First-principles data

As measured, unstrained MgO3Si (Pbca) has an electronic permittivity of 2.76 (along a, 60 K, polarised infrared reflectance). As measured, unstrained MgO3Si (enstatite) has a refractive index of 1.66 (at 589 nm, single listed value). We ran DFT (PBE) on high-temperature clinoenstatite (MgO3Si) (space group No. 15) (uniaxial strain ∥ [100]: +1%, transverse dimensions constant) and found that its lowest optical phonon at the zone centre (negative if imaginary) is 118.0 cm⁻¹, its mean electronic relative permittivity is 2.777 and its long-wavelength refractive index (mean over directions) is 1.667.